- Li2Th(CN2)3 [P63/mcm]: HSE06 computed band gap E_g 4.41 eV
- chalcopyrite CuBSe2: HSE06 net spin moment 0.00 Bohr magnetons per atom
- RbGeCl3 (rubidium germanium trichloride) [R3c]: HSE06 computed minimum direct band gap 3.89 eV [experiment: RbGeCl3 (P21/m): optical gap 3.9 eV (powder, UV-visible absorption edge)]
- Li2InGe [Fm-3m]: r2SCAN solar-weighted absorptance of a planar surface 20 %, localized surface plasmon resonance quality factor −ε_1/ε_2 at 633 nm 1.58, reflectance at 633 nm 84 %, visible light transmittance of a film 10 nm thick 18 %, absolute reflectance anisotropy between polarizations at 633 nm 0 points, principal plasma energy ratio ħω_p,mid/ħω_p,max 1